{"formula": "CdBiS₂Cl", "sg": "Pnma", "xc": "r2SCAN shifted to the HSE06 gap+SOC", "refractive index extrapolated to infinite wavelength": 2.77, "high-frequency dielectric constant ε_∞": 7.65, "n at 589 nm": 3.13, "long-wavelength birefringence": 0.270, "optical anisotropy Δn (589 nm)": 0.464, "photon energy at which the direct absorption coefficient reaches 1 μm⁻¹ [eV]": 2.41}
{"formula": "C₁₆H₁₄CdN₂O₆", "sg": "C2/c", "xc": "r2SCAN+rVV10", "electron effective mass in a direction tilted 17 degrees from the c axis [m0]": 5.7, "electron effective mass at 17° from the normal to the bc plane [m0]": 9.8, "electron effective mass along [010] [m0]": 15}
{"formula": "UBr₂Cl₂", "sg": "C2/m", "xc": "r2SCAN+rVV10", "EFG tensor eigenvalue V_zz for Cl [×10²¹ V/m²]": 4.65, "η_Q(Cl)": 0.70, "Cl quadrupolar coupling constant C_Q (absolute value) [MHz]": 9.19, "highest Cl NQR frequency [MHz]": 4.95}
{"formula": "AlFe₃", "sg": "P6₃/mmc", "xc": "r2SCAN", "first-neighbor distance r(Fe–Fe) [Å]": 2.47, "Fe–Al nearest-neighbor distance [Å]": 2.59}
{"formula": "InPuCl4", "sg": "C2/c", "xc": "r2SCAN+U", "volume [Å3/atom]": 32.2}
{"formula": "Pt9Ga2Sb", "sg": "P4/mmm", "xc": "r2SCAN", "unscreened Drude plasma frequency ħω_p [eV]": 2.41, "unscreened plasma energy (minimum over polarisation directions) [eV]": 2.12, "energy of the lowest-lying plasmon [eV]": 22.96, "opaque-surface solar absorptance α_sol [%]": 42, "visible light transmission (VLT) through a 10 nm film [%]": 10, "hyperbolic window width [eV]": 0.00}
{"formula": "NaPb2LaSe4", "sg": "P2/m", "xc": "r2SCAN+SOC", "hole-band spin splitting [meV]": 0.00, "valence-band spin-splitting strength α_v [eV Å]": 0.00, "energy separation of the spin-split conduction bands [meV]": 0.00, "linear spin-splitting coefficient of the conduction band [eV Å]": 0.00}
{"formula": "Cs2MgMnCl6", "sg": "Fm-3m", "xc": "r2SCAN+U+rVV10", "volume [Å3/atom]": 26.0}
{"formula": "Mn2In2O7", "sg": "Fd-3m", "xc": "r2SCAN+U", "Curie temperature (Tc) [K]": 131, "magnetic transition temperature (MFA) [K]": 191, "asymptotic Curie temperature [K]": 191, "magnon bandwidth [meV]": 44, "spin wave stiffness parameter D_sw [meV Å²]": 72, "exchange stiffness A [pJ/m]": 1.5, "experimental value": "Curie temperature 120 K (pyrochlore), Curie-Weiss temperature 155 K"}
{"formula": "PaRb₃Se₈", "sg": "I-42m", "xc": "r2SCAN+SOC", "E_g (r2SCAN+SOC) [eV]": 1.26}
{"formula": "NpTlCsF₆", "sg": "P312", "xc": "r2SCAN+U", "average Cs Bader charge [e]": 0.95, "average Tl Bader charge [e]": 0.89, "average Np Bader charge [e]": 2.77, "average F Bader charge [e]": -0.77}
{"formula": "C10H16Ag2I4N4", "sg": "P-1", "xc": "r2SCAN+rVV10", "elastic modulus c44 [GPa]": 5.8, "elastic modulus c55 [GPa]": 3.1, "elastic modulus c66 [GPa]": 5.6, "elastic modulus c14 [GPa]": 0.3, "elastic modulus c15 [GPa]": 1.3, "elastic modulus c16 [GPa]": 1.3}